DFT results

Crystal	Space group	System	Theory	Bulk modulus B [GPa]	experiment
rock-salt PbSe	-	4 GPa	PET-OMAD-S (machine-learned potential)	66	PbSe (Fm-3m) at ambient pressure: bulk modulus = 54.1 GPa (298 K)
MgO	-	6 GPa	PBEsol	182	MgO (Fm-3m) at ambient pressure: bulk modulus = 162.8 GPa (298 K, isothermal)
Al3PN2	I-4m2	-	PBEsol	146	-
AlBPSb	P3m1	-	MACE-MPA-0 (machine-learned potential)	86	-
WC-type NbN	P-6m2	-	LDA	354	NbN (hexagonal epsilon-NbN, P63/mmc): bulk modulus = 360 GPa (powder, synchrotron XRD in diamond-anvil cell)
In4P3Sb	P-43m	-	PBEsol	59	-
Zr2TiB6	R-3m	-	PBEsol	253	-
3R-CuAlO2	-	2 GPa	PET-OMAD-S (machine-learned potential)	189	CuAlO2 (R-3m): bulk modulus = 200 GPa (high-pressure X-ray diffraction)
zinc-blende InAs	F-43m	-	PBEsol	56	bulk modulus = 60 GPa (zincblende)
Y3TiN4	Pm-3m	-	PBE	176	-
B2 MgAu	Pm-3m	-	PBEsol	94	-
L12 ScGa3	Pm-3m	-	PBEsol	84	-
HfPdPb	F-43m	-	PBEsol	126	-
half-Heusler LuPtSb	-	-	PBEsol	116	-
CaO	-	4 GPa	PET-OMAD-S (machine-learned potential)	127	CaO (Fm-3m) at ambient pressure: bulk modulus = 111 GPa (300 K)
Hg2SSe	P3m1	-	PET-OMAD-S (machine-learned potential)	53	-